DFT results

## Y3Ir in Cmcm, at 4 GPa
DFT (LDA) results
calculated band gap E_g: 0.00 eV
observed: Y3Ir (Pnma) at ambient pressure: band gap 0 eV (metallic, no gap)

## InGa7Se5S3 in P3m1, at 1.5 GPa
HSE06+D3 results
calculated band gap E_g: 1.85 eV